Simulation summary

Formula & Symmetry & Case & Method & Remark & Result & experiment \\
\hline
Ga3Hg3Te2SeI3 & P31m, trigonal & - & PBEsol+D4 & - & ΔE_f -0.4 eV atom⁻¹ & - \\
CuPdCa2P2 & P-6m2, hexagonal & - & PBEsol & - & mean atomic volume 19 Å^3/atom & - \\
ScRbTe2 & R-3m, rhombohedral & - & PBEsol & - & orientationally averaged effective hole mass (harmonic average) 0.267 m_e; polycrystalline shear modulus in the Voigt-Reuss-Hill approximation 19.33 GPa; Hill-averaged Young's modulus 48.47 GPa; C11 59.28 GPa; C12 17.18 GPa & - \\
HfSe & P63/mmc, hexagonal & - & OFR2 & - & DOS within ~0.2 eV of E_F 0.279 states/eV per atom; Fermi velocity averaged over the Fermi surface 5.353 10⁵ m/s & - \\
Zn7SeS5Te & Cm, monoclinic & - & r²SCAN & - & ΔE_f -0.9 eV atom⁻¹ & - \\
PdCu2 & C2/m & at 2 GPa & HSE06 & - & DOS within ~0.2 eV of E_F 0.209 states/eV per atom & - \\
Nb2TiCN2 & P3m1, trigonal & - & r²SCAN & - & ρ 7.031 g/cm³; nearest-neighbor distance averaged over all atoms 2.201 Å; a 2.975 Å; c 8.433 Å; mean distance between the niobium site and the 6 closest atoms 2.225 Å & - \\
In2AuAg3Y2 & P-4m2, tetragonal & - & r2SCAN+rVV10 & - & DOS within ~0.4 eV of E_F 0.347 states/eV per atom & - \\
ZnHg5Se4Te2 & P3m1 & - & PBEsol+D3 & - & mean atomic volume 28 Å^3/atom & - \\
TiNbRh2Pt2Zn2 & C222 & - & r²SCAN & - & ρ 12.33 g/cm³; nearest-neighbor distance averaged over all atoms 2.704 Å; a 5.647 Å; unit-cell edge length b 7.328 Å; c 5.645 Å; mean distance between the titanium site and the 12 closest atoms 2.743 Å & - \\
2H-TaSe2 & P63/mmc, hexagonal & +1.6% uniaxial strain along [1-100], other dimensions held & HSE06+D3(BJ) & - & minimum optical phonon frequency ω_min at the Γ point (imaginary modes negative) 20.96 cm^-1 & - \\
InSiCN & P3m1, trigonal & - & PBEsol & - & minimum optical phonon frequency ω_min at the Γ point (imaginary modes negative) 155.0 cm^-1; average ε_∞ 7.310; average linear CTE at 300 K 3.378 ×10⁻⁶ K⁻¹; linear thermal expansion coefficient perpendicular to the c axis at 300 K 3.723 ×10⁻⁶ K⁻¹; linear thermal expansion coefficient parallel to the c axis at 300 K 2.690 ×10⁻⁶ K⁻¹; mode-averaged Grüneisen parameter at T = 300 K 0.782 & - \\
InTi2ZrC & P4/mmm, tetragonal & - & r2SCAN+SOC & - & DOS within ~0.2 eV of E_F 0.772 states/eV per atom & - \\
Al5N2As3 & I-4m2, tetragonal & - & r2SCAN-L & - & mean atomic volume 17 Å^3/atom & - \\
Bi4Sb2S3 & P-3m1, trigonal & +2.25% biaxial strain in the (0001) plane & PET-OMat-S+D3(BJ) (machine-learned potential) & - & mean atomic volume 28 Å^3/atom & - \\
HfSr2S4 & I4/mmm, tetragonal & - & PBEsol & without LO-TO splitting & top zone-centre optical mode 402 cm^-1 & - \\
LuCaNaH6 & P-6, hexagonal & - & r2SCAN+SOC & - & orientationally averaged effective hole mass (harmonic average) 1.597 m_e & - \\
SnSe2 & R-3m & at 4.5 GPa & r2SCAN+rVV10 & - & mean atomic volume 24 Å^3/atom & SnSe2 (P-3m1) at ambient pressure: volume 25.64 Å³/atom (diffraction) \\
MnRh2Sn & I4/mmm & - & HSE06 & - & longitudinal sound speed in the polycrystalline material 5.276 km/s; v_t (polycrystal) 2.764 km/s; θ_D from the mean sound velocity 370.6 K & - \\
Be4CdSSe4 & Imm2 & - & r2SCAN+D3(BJ) & doubtful & effective mass of electrons 0.38 m_e & - \\
LiRhS2 & R-3m & - & PBEsol & - & mean atomic volume 16 Å^3/atom & - \\
ZnMgBa4 & P4/mmm, tetragonal & - & HSE06 & - & C33 20.99 GPa; C44 8.56 GPa; Poisson's ratio (Hill) 0.206; longitudinal sound speed in the polycrystalline material 2.624 km/s; v_t (polycrystal) 1.597 km/s; θ_D from the mean sound velocity 144.8 K & - \\
W2GaC & R3m & on the lattice of V2GaC & HSE06 & - & theoretical E_g 0.0 eV & - \\
HgMgS2 & Pmn21, orthorhombic & - & PBEsol & doubtful & orientationally averaged effective hole mass (harmonic average) 0.637 m_e & - \\
cubic antiperovskite SnCa3O & - & - & HSE06 & without LO-TO splitting & top zone-centre optical mode 290 cm^-1 & - \\
Cs2HfSe3 & Cmcm & - & HSE06 & without LO-TO splitting & top zone-centre optical mode 259 cm^-1 & - \\
SnInAu & P4/nmm, tetragonal & - & PBEsol & - & ΔE_f -0.1 eV atom⁻¹ & - \\
MgTa2S6 & Imm2 & - & HSE06 & - & theoretical lowest direct bandgap 0.826 eV; orientationally averaged effective hole mass (harmonic average) 0.464 m_e & - \\
NbTaMg4N6 & Cm, monoclinic & +1.6% biaxial strain in the (100) plane & r²SCAN & - & a 5.869 Å; unit-cell edge length b 10.29 Å; c 5.324 Å; ρ 4.702 g/cm³; nearest-neighbor distance averaged over all atoms 1.980 Å; shortest Mg–X distance (X in the first shell) 2.082 Å & - \\
In5P2As3 & Cm, monoclinic & at 6 GPa & r²SCAN & - & minimum optical phonon frequency ω_min at the Γ point (imaginary modes negative) 44.44 cm^-1 & - \\
SrNiCuZn & R3m & - & PBEsol & - & K_0 63 GPa & - \\
Al2GaScN4 & Cmmm, orthorhombic & at 4 GPa & PBEsol & without LO-TO splitting & top zone-centre optical mode 750 cm^-1 & - \\